Computed values

Compound; Space group; System; Theory; Remark; Result; expt.
ordered AlP0.4As0.6; Imm2, no. 44; -; GFN1-xTB (tight binding); without LO-TO splitting; top zone-centre optical mode 421 cm-1; -
NbZr2HfSi4; Pmmm, no. 47; -; GGA-PBE; -; cell volume per atom 17 A^3/atom; -
cubic perovskite PbKBr3; -; -; GW (G0W0 from PBE); -; calculated E_gap 2.5 eV; -
Al4GaP4As; R3m, no. 160; P = 2 GPa; LDA; -; electron effective mass m* 0.32 m_0; -
CuBe2H6; C222, no. 21; -; GGA-PBEsol; -; cell volume per atom 8 A^3/atom; -
Al2LuLaO6; I-42m, no. 121; -1% uniaxial strain parallel to [110]; GGA-PBEsol; -; electron effective mass m* 0.72 m_0; -
Sn2Ge3SSe4; Cm, no. 8; under biaxial strain of +1% in the (001) plane, other dimensions fixed; r²SCAN; -; "energy difference ΔE with respect to the unstrained lattice 1.604 meV atom⁻¹; average in-plane stress (tensile positive) 1.135 GPa"; -
ordered Hf0.5Zr0.5Si; P21/c, no. 14; -3% uniaxial strain parallel to [001]; PET-MAD-S 1.6 (machine-learned potential); -; cell volume per atom 17 A^3/atom; -
RuTiZrSr3O9; P3m1, no. 156; -1.6% uniaxial strain parallel to [0001]; MACE-MPA-0 (machine-learned potential); -; cell volume per atom 13 A^3/atom; -
Al2O3; R3m, no. 160; -; GGA-PBEsol; -; calculated direct band gap 4.069 eV; Al2O3 (R-3c): band gap = 9.57 eV (at an unstated temperature, by vacuum ultraviolet spectroscopy)
MnNa7As4; P-42m, no. 111; P = 1 GPa; GGA-PBEsol; -; calculated E_gap 0.0 eV; -
In3Sc4N7; R-3m, no. 166; R-3m atomic arrangement with 29% mixed pairs; GGA-PBE; -; energy relative to the R-3m ordering with 14% unlike pairs 8.861 meV atom⁻¹; -
NbW2Mo; Pmmm; +3.38% shear strain between [100] and [001]; PET-OMat-S (machine-learned potential); -; "energy difference ΔE with respect to the unstrained lattice 4.827 meV atom⁻¹; τ_shear 2.836 GPa"; -
La4S5O; Cm, no. 8; -; GGA-PBE; -; "a-axis lattice constant 17.10 Å; unit-cell edge length b 4.284 Å; c-axis length 7.790 Å; theoretical density 4.719 g/cm^3; mean NN distance 2.682 Å; conventional unit cell angle β 115.5 degrees"; -
MgZnO2; R-3m; +1% biaxial strain in the (0001) plane; GLLB-SC; doubtful; orientationally averaged effective hole mass (harmonic average) 1.383 m_0; -
AlIn2N2Sb; P3m1, no. 156; -; GGA-PBEsol; -; density of states within about 0.2 eV of the Fermi energy 0.249 states/eV per atom; -